Simulation summary

When Ti3GeC2 (space group P6_3/mmc) is calculated with r2SCAN meta-GGA (remark: without LO-TO splitting), the maximum zone-center phonon frequency (no LO-TO splitting) is 676 cm-1. As measured, it has a highest zone-centre phonon of 664 cm⁻¹ (highest Raman-active mode, A1g, Raman spectroscopy).
When CuH (space group P6_3mc) is calculated with RPBE, the enthalpy of formation is 0.19 eV atom⁻¹. In experiments on CuH (P63mc), the formation enthalpy is 21 kJ/mol (298 K, polymeric solid).
When AuIn2 (space group Fm-3m) is calculated with r²SCAN+rVV10, the longitudinal acoustic velocity (v_L) is 3.25 km s⁻¹, the shear sound velocity is 1.52 km s⁻¹ and the Debye temp. is 178 K. In the lab, it shows a Debye temperature of 187 K (CaF2 type, calorimetric, from 1.4-4.2 K heat capacity, low-temperature calorimetry).
When B2 TlBr is calculated with revTPSS, the V/N is 31.1 Å³/atom. In the lab, TlBr (Pm-3m) shows a volume of 31.52 Å³/atom (diffraction).